Task: estimate the GW (G0W0@r2SCAN) result for CsRbCdPb (Ama2, orthorhombic).
Answer: computed electronic band gap 0.67 eV

Q: What does TM give for NbMoN(100) (P4/nmm, tetragonal) (10.8 Å thick)?
A: The computed electronic band gap is 0.00 eV.

Task: estimate the HSE12s result for AlB2As3(100) (I-4m2, tetragonal) (3.5 Å thick).
Answer: computed electronic band gap 1.35 eV

Task: estimate the vdW-DF-cx result for a (10-10) surface slab of Ag2CrO2 (t ≈ 10 Å, outermost Ag atoms replaced with Au).
Answer: computed electronic band gap 0.00 eV

Experiment gives LiTaO3 (R3c) a band gap of 4.8 eV (powder, UV-vis diffuse reflectance).
Task: estimate the LDA result for ferroelectric LiTaO3 (R3c).
Answer: computed electronic band gap 3.70 eV

As measured, bulk PbSeO4 (P21/c) has a band gap of 4.3 eV (powder, diffuse reflectance).
Q: What does mBEEF give for PbSeO4(001) (P21/c, monoclinic) (10.5 Å thick)?
A: The computed electronic band gap is 4.08 eV.

Task: estimate the HSE06 result for the (010) surface of Ba3LaO4 (Pmn21) (7.6 Å film).
Answer: computed electronic band gap 0.00 eV

Q: What does HSE06 give for Ir4CuAl5(110) (P4/mmm, tetragonal) (4.2 Å thick)?
A: The computed electronic band gap is 0.00 eV.

Task: estimate the LDA result for NbRuP(001) (Pnma, orthorhombic) (14.3 Å thick).
Answer: computed electronic band gap 0.00 eV

Q: What does HSE06 give for Sr3Si2As4(001) (C2/c, monoclinic) (12.4 Å thick)?
A: The computed electronic band gap is 1.65 eV.

Q: What does HSEsol give for MgIn7La4Pt2Li2 (P1, triclinic)?
A: The computed electronic band gap is 0.00 eV.

Q: What does BLYP give for the (10-10) surface of Sr6AlSb2 (P-62m) (14.9 Å film)?
A: The computed electronic band gap is 0.00 eV.

Task: estimate the r2SCAN result for BaTiS4 (C2/c, monoclinic).
Answer: computed electronic band gap 1.60 eV

Q: What does mBEEF give for TiFeAs (P-62m) (remark: doubtful: the cell isn't fully relaxed)?
A: The computed electronic band gap is 0.00 eV.

Q: What does AM05 give for ScNiAl4(110) (P21/m, monoclinic) (7.6 Å thick)?
A: The computed electronic band gap is 0.00 eV.

Q: What does HSE06 give for TiRu2Pt2Al3(110) (P4mm, tetragonal) (4.4 Å thick)?
A: The computed electronic band gap is 0.00 eV.

Task: estimate the r2SCAN result for RbZnI3(001) (C2/m, monoclinic) (17.5 Å thick).
Answer: computed electronic band gap 3.81 eV

Q: What does HSE06 give for the (100) surface of Fe6Ga2Al (C2/m) (7.9 Å film)?
A: The computed electronic band gap is 0.00 eV.

Task: estimate the r2SCAN result for the (100) surface of Ir3Zn (Imm2) (8.2 Å film).
Answer: computed electronic band gap 0.00 eV

Task: estimate the PBEsol result for BaCaPb(101) (P4/nmm, tetragonal) (4.4 Å thick) (remark: doubtful: the gap is so narrow that the bands may be crossed or inverted).
Answer: computed electronic band gap 0.14 eV

Q: What does HISS give for Hg2SnSiAs4 (I-4)?
A: The computed electronic band gap is 0.23 eV.

Q: What does vdW-DF3-opt2 give for a (100) surface slab of W2RuNi (t_film ≈ 8 Å, surface ∥ parent {110}_tet, Ir replacing the outermost Ni)?
A: The computed electronic band gap is 0.00 eV.

Q: What does HSE06 give for SrCaPtAu(110) (F-43m, cubic) (7.6 Å thick)?
A: The computed electronic band gap is 0.00 eV.

Task: estimate the HISS result for TiTe (P4/nmm, tetragonal).
Answer: computed electronic band gap 0.00 eV